Crystal	Symmetry	Method	Remark	Volume [Å³/atom]	experiment
Ni5In	#189	r2SCAN	doubtful	12.0	-
HfAuAl	#216	rev-vdW-DF2	-	20.3	-
cubic boron monophosphide	-	BLYP	-	12.1	volume 11.77 Å³/atom (diffraction)
Pd5Mn	Cmmm	r2SCAN+rVV10	-	14.7	-
Li2SnS3	#44	PBEsol	-	21.7	Li2SnS3 (C2/c): volume 18.06 Å³/atom (296 K, diffraction)
Ag2H6N2IBr	#6	r2SCAN	-	15.3	-
D022 titanium trialuminide	#139	LDA	-	15.1	-
Co2Al2GaSi	#74	r2SCAN	-	13.5	-
Pd3Hf	#221	PBEsol	-	15.4	Pd3Hf (P63/mmc): volume 15.57 Å³/atom (diffraction)
Pd2In3	#164	r2SCAN+SOC	-	20.0	-
BaSrZnAsSb	Pm	MACE-MPA-0 (machine-learned potential)	-	33.7	-
ZnSiN2 (zinc silicon nitride)	#160	MACE-MPA-0 (machine-learned potential)	-	10.9	-